First-principles data

Experimentally, Sn3Hf5 (P63/mcm) has a = 8.333, c = 5.694 Å (X-ray powder diffraction). At the optB88-vdW level, hexagonal Sn₃Hf₅ (#193) shows a lattice parameter a of 8.417 Å and a c lattice constant of 5.709 Å.

Experimentally, MgI2 (P-3m1) has a volume of 34.18 Å³/atom (150 K, diffraction). According to rev-vdW-DF2, CdI2-type MgI2 (P-3m1) has a V/N of 34 A^3/atom.